DFT results

crystal & symmetry & method & mean atomic volume [Å3/atom] & experiment \\
\hline
HfW & Cmmm & GGA-PBE & 18 & - \\
B1 ScN & - & GGA-PBEsol & 11 & volume 11.39 Å³/atom (diffraction) \\
ScAlO3 & R3c & SevenNet-0 (machine-learned potential) & 10 & ScAlO3 (Pnma): volume 9.30 Å³/atom (283 K, diffraction) \\
ordered W0.5Mo0.5S1.25Te0.75 & Cm & PBE+D3(BJ) & 21 & - \\
ordered Al0.5Ga0.5P & P-4m2 & GFN1-xTB (tight binding) & 22 & - \\
ordered InAs0.5P0.5 & P-4m2 & PBE+D3(BJ) & 27 & - \\
Sn3SiGe2C2 & P3m1 & PET-OMat-S (machine-learned potential) & 21 & - \\
B3 MgO & - & rigid-ion Morse (force field) & 12 & MgO (Fm-3m): volume 9.34 Å³/atom (300 K, diffraction) \\
ordered Si0.5Ge0.5 & R-3m & GGA-PBE & 22 & - \\
Ta2WSi6 & C222 & PET-OMat-S (machine-learned potential) & 14 & - \\
LaAgOS & P4/nmm & r²SCAN & 19 & volume 18.53 Å³/atom (diffraction) \\
TiV3O8 & C2/m & GGA-PBEsol & 10 & - \\
La3YSc4O12 & Pm & GGA-PBEsol & 13 & - \\
LiAlO2 & P4/mmm & PBE+D3 & 8 & LiAlO2 (P41212): volume 10.52 Å³/atom (diffraction) \\
CsRbBi2F8 & P2/m & r²SCAN & 19 & - \\
SnS2 & Fd-3m & PET-OMat-S+D3(BJ) (machine-learned potential) & 23 & - \\
Bi2Te2Se & P2/m & optB88-vdW & 34 & - \\
ordered PbS0.5Se0.5 & R-3m & GGA-PBE & 29 & - \\
Ga6P5N & P31m & GGA-PBEsol & 18 & - \\
C14 TaCo2 & P63/mmc & EAM (force field) & 13 & TaCo2 (Fd-3m): volume 12.59 Å³/atom (diffraction) \\
Sc4AlGaN6 & C2/m & GGA-PBEsol & 10 & - \\
PdIrCo6 & Pmm2 & GGA-PBEsol & 12 & - \\
MoGeSi & I4mm & SevenNet-0 (machine-learned potential) & 14 & - \\
Cs2CaZnBr6 & Fm-3m & GGA-PBE & 34 & - \\
K2RbAu3Sb2 & R3m & GGA-PBEsol & 31 & - \\
ordered Sn0.5Si0.5O2 & C2 & PBE+D3(BJ) & 17 & - \\
ordered SrZr0.5Ti0.5O3 & Fm-3m & RPBE & 14 & - \\
Ni4TiSi3 & R3 & GGA-PBEsol & 12 & - \\
Sn2GeC3N8 & Pm & PET-OMat-S+D3(BJ) (machine-learned potential) & 10 & - \\
TaN & P63/mmc & MACE-MPA-0 (machine-learned potential) & 11 & volume 9.89 Å³/atom (diffraction) \\
CaPbI4 & P2/m & r2SCAN+rVV10 & 41 & - \\
ordered Cd0.5Mg0.5S & P3m1 & GGA-PBEsol & 24 & - \\